TiMo3CN in Imm2; DFT-PBE; enthalpy of formation: -0.44 eV per atom
orthorhombic K$_{2}$FCl in Pma2, orthorhombic; PET-MAD-S 1.6 (machine-learned potential); enthalpy of formation: -2.51 eV per atom
monoclinic CdSnGe$_{2}$O$_{7}$ in C2, monoclinic; DFT-r2SCAN; enthalpy of formation: -1.77 eV per atom
hexagonal MoSn$_{2}$ in P6$_{2}$22, hexagonal; DFT-PBE (remark: doubtful: it includes the strain energy of another functional's geometry); enthalpy of formation: 0.21 eV per atom
tetragonal CoNi$_{3}$ in I4/mmm, tetragonal; PET-OMat-S (machine-learned potential); enthalpy of formation: 0.00 eV per atom
L10 AuCu; PBE+D3(BJ) (remark: doubtful: it includes the strain energy of another functional's geometry); enthalpy of formation: -0.04 eV per atom; vs experiment: formation enthalpy = -18 kJ/mol (at 320 K, by liquid tin solution calorimetry)
monoclinic Li$_{2}$TaNbN$_{4}$ in C2/m, monoclinic; WC (remark: doubtful: it includes the strain energy of another functional's geometry); enthalpy of formation: -1.32 eV per atom
rhombohedral PbSnGeTe$_{4}$ in R3m, rhombohedral, two-dimensional structure, number of layers: 1; PET-OMAD-S (machine-learned potential) (remark: doubtful: it includes the strain energy of another functional's geometry); enthalpy of formation: -0.13 eV per atom
orthorhombic AuP$_{2}$I in Pmma, orthorhombic; PET-OMat-S (machine-learned potential); enthalpy of formation: 0.08 eV per atom
trigonal In$_{9}$AlGa$_{2}$Te$_{3}$Se$_{9}$ in P31m, trigonal; PET-MAD-S 1.6+D3(BJ) (machine-learned potential); enthalpy of formation: -0.59 eV per atom
Sn2SiGe3 in P3m1; PET-MAD-S 1.6 (machine-learned potential); enthalpy of formation: 0.07 eV per atom
tetragonal Pb$_{2}$ZrTiO$_{6}$ in I4mm, tetragonal; WC (remark: doubtful: it includes the strain energy of another functional's geometry); enthalpy of formation: -2.43 eV per atom
alpha-SnS in Pnma, sheet, 1 layer; rVV10; enthalpy of formation: -0.47 eV per atom
Sc2Te3 in R-3m; DFT-r2SCAN (remark: doubtful: it includes the strain energy of another functional's geometry); enthalpy of formation: -1.38 eV per atom
Sc2TiSiO7 in Cm; DFT-PBE (remark: doubtful: it includes the strain energy of another functional's geometry); enthalpy of formation: -3.19 eV per atom
trigonal K$_{6}$SO$_{5}$ in P31m, trigonal; DFT-PBE; enthalpy of formation: -1.04 eV per atom
monoclinic Si$_{2}$GeN$_{4}$ in P2$_{1}$/m, monoclinic; DFT (LDA) (remark: doubtful: it includes the strain energy of another functional's geometry); enthalpy of formation: -1.14 eV per atom
rhombohedral Mg$_{8}$TeS$_{3}$Se$_{4}$ in R-3m, rhombohedral; DFT-PBEsol; enthalpy of formation: -1.25 eV per atom
tetragonal MnCoPt$_{3}$Ni$_{3}$ in P4mm, tetragonal; DFT-PBEsol; enthalpy of formation: -0.09 eV per atom
hexagonal ThCu$_{2}$ in P6/mmm, hexagonal; PBEsol+SOC (remark: doubtful: it includes the strain energy of another functional's geometry); enthalpy of formation: -0.15 eV per atom
orthorhombic NbSn$_{2}$ in Fddd, orthorhombic; PET-OMat-S (machine-learned potential); enthalpy of formation: -0.17 eV per atom
monoclinic SnGeSi$_{6}$C$_{8}$ in Cm, monoclinic; PBE+rVV10L (remark: doubtful: it includes the strain energy of another functional's geometry); enthalpy of formation: 0.01 eV per atom
tetragonal Ru$_{3}$Ga in I4/mmm, tetragonal; DFT-PBEsol; enthalpy of formation: 0.02 eV per atom
monoclinic LaScTaNbO$_{8}$ in Cm, monoclinic; DFT-PBEsol; enthalpy of formation: -3.18 eV per atom